Simulation summary

crystal; symmetry; case; method; result; measured
ordered Sn₀.₅Si₀.₅O₂; C2; uniaxially strained by -1.5% along [010]; PBEsol; volume 18 Å³/atom; -
FeNbO4; Cmmm; spins alternating (010) planes; LDA; volume 11 Å³/atom; FeNbO4 (P2/c): volume = 10.82 Å³/atom (diffraction)
GeBi2Te4; R-3m; at 3 GPa; rev-vdW-DF2; hole mass (harmonic mean over directions) 0.042 m_e; -
ordered Cd₀.₂₅Hg₀.₇₅Cl₂; P4̄2m; -; PBE+D3(BJ); mean electron effective mass 0.32 m_e; -
ordered Mg₀.₅Zn₀.₅O; Pmc2₁; uniaxially strained by +1% along [100]; r2SCAN; theoretical band gap 2.7 eV; Mg0.5Zn0.5O (alloy): band gap = 4.5 eV (film)
WMoS₂Se₂; P3m1; -; GFN1-xTB (tight binding); volume 18 Å³/atom; -
Pt2PdNiSi4; Pm; -; PBEsol; density of states at the Fermi level 0.264 states/eV per atom; -
Cu₂InGaO₄; P3̄m1; -; rev-vdW-DF2+U; volume 13 Å³/atom; -